Crystal & Symmetry & Functional & Cell volume per atom [Å³/atom] & expt. \\
\hline
LiGdSiO$_{4}$ & No. 82 & HSE06 & 11.2 & - \\
Cs2LiNi3RhTe6 & R-3m & r2SCAN+rVV10 & 27.5 & - \\
Cu$_{3}$Au$_{3}$Nb$_{2}$Se$_{8}$ & No. 160 & HSE06 & 26.0 & - \\
SrLa2MoO6 & P21/c & r2SCAN+U & 15.0 & - \\
Y$_{11}$AlF$_{36}$ & No. 1 & r2SCAN & 12.2 & - \\
CoB & No. 63 & r2SCAN & 7.6 & CoB (Pnma): volume = 7.86 Å³/atom (diffraction) \\
AlMoO$_{3}$ & No. 160 & r2SCAN+U & 10.5 & - \\
NaSiAsS & Amm2 & r2SCAN+rVV10 & 21.4 & - \\